compound	symmetry	system	theory	remark	result	experiment
GeSi2O6	C222	uniaxially strained by +0.8% along [001]	GGA-PBEsol	-	strain energy E_s 0.217 meV/atom; uniaxial stress (+ tensile, − compressive) 0.599 GPa	-
Sc5PtSb3	P63/mcm	-	GGA-PBE	-	V/N 21.8 A^3/atom	-
Mg3Zn2CdS3Se3	P31m	+2.4% uniaxial strain along [0001]	PET-OMAD-S (machine-learned potential)	-	V/N 23.6 A^3/atom	-
Au	Fm-3m	-	SCAN	-	V/N 17.1 A^3/atom	volume = 16.96 Å³/atom (diffraction)
LN-type ZnSnO3	-	-	GGA-PBEsol	-	density ρ 6.828 g/cm3; average nearest-neighbour interatomic distance 2.006 Å; lattice constant a 5.283 Å; c-axis length 14.01 Å; shortest interatomic distance involving Sn 2.050 Å	a = 5.262, c = 14.003 Å (powder)
Ga3Al5As8	P3m1	P3m1 configuration, 38% heteroatomic pairs	HSE06@PBE	-	calculated energy band gap 1.71 eV	-
HgZn3S2Se2	Pmm2	-	DFT-LDA	-	harmonic average of the effective mass of holes over crystal directions 0.172 m_0	-
WN2	P63/mmc	-	GGA-PBE	-	V/N 9.7 A^3/atom	WN2 (R-3m): volume = 13.18 Å³/atom (diffraction)
NiCuZn2	Pmmm	(010) plane strained biaxially by -1.2%	GGA-PBE	-	lowest q = 0 optical phonon frequency ν_opt (minus sign if imaginary) 121.7 cm⁻¹	-
Al3N2Sb	P3m1	-	GGA-PBEsol	-	density ρ 4.302 g/cm3; average nearest-neighbour interatomic distance 2.039 Å; lattice constant a 3.097 Å; c-axis length 10.72 Å; average N-site bond length (4 nearest neighbors) 1.895 Å	-
BAlAsSb	R3m	-	PET-OMAD-S (machine-learned potential)	-	lowest q = 0 optical phonon frequency ν_opt (minus sign if imaginary) 73.89 cm⁻¹	-
Nb4S5Se3	P3m1	(0001) plane strained biaxially by +3%	r2SCAN+D3(BJ)	-	strain perpendicular to the (0001) plane -1.310 %	-
SnPbSeTe	Pmn21	at 6 GPa	TASK	-	calculated minimum direct band gap 0.982 eV	-
LiNbO2	P63/mmc	(11-20) plane strained biaxially by +2%	GGA-PBEsol	-	strain perpendicular to the (11-20) plane -0.705 %	-
Gd3CrSb5	P63/mcm	-	PBE+U	-	V/N 25.9 A^3/atom	-
TaVN2	P-6	-	PET-OMat-S (machine-learned potential)	-	formation energy -1.07 eV per atom	-
Gd2V2Cr2P5	Ibam	-	PBE+U	-	lattice constant a 7.663 Å; cell parameter along the b axis 16.28 Å; c-axis length 5.418 Å	-
TiSi	Cmmm	(001) plane strained biaxially by +1%	DFT-LDA	-	V/N 13.9 A^3/atom	-
InAl4P5	R3m	-	GGA-PBEsol	-	electron effective mass 0.34 m_0	-
LaYAl2O6	I-42m	uniaxial ε_[100] = +1.6%, ε_⊥ = 0	GGA-PBEsol	-	average nearest-neighbour interatomic distance 2.000 Å; minimum first-shell coordination distance d_min of Y 2.334 Å; longest Y–neighbour distance in the first coordination sphere 2.673 Å	-
Sr4GeSeTe4	R3m	-	GGA-PBEsol	-	electron effective mass 0.25 m_0	-
cubic BP	-	(111) plane strained biaxially by -4.5%	r²SCAN	-	calculated energy band gap 0.87 eV	unstrained BP (F-43m): band gap = 2.1 eV
Tl4PbTe3	I4/mcm	(001) plane strained biaxially by +0.75%	r²SCAN	-	lattice constant a 9.027 Å; c-axis length 13.23 Å; density ρ 8.673 g/cm3; average nearest-neighbour interatomic distance 3.222 Å; minimum first-shell coordination distance d_min of Tl 3.193 Å; longest Tl–neighbour distance in the first coordination sphere 3.728 Å	unstrained Tl4PbTe3 (tetragonal, I4/mcm): a = 8.84, c = 13.06 Å, density = 9.07 g/cm³ (experimental density)
TeSMo2O12	I4mm	-	GGA-PBEsol	doubtful: it includes the strain energy of another functional's geometry	formation energy -1.06 eV per atom	-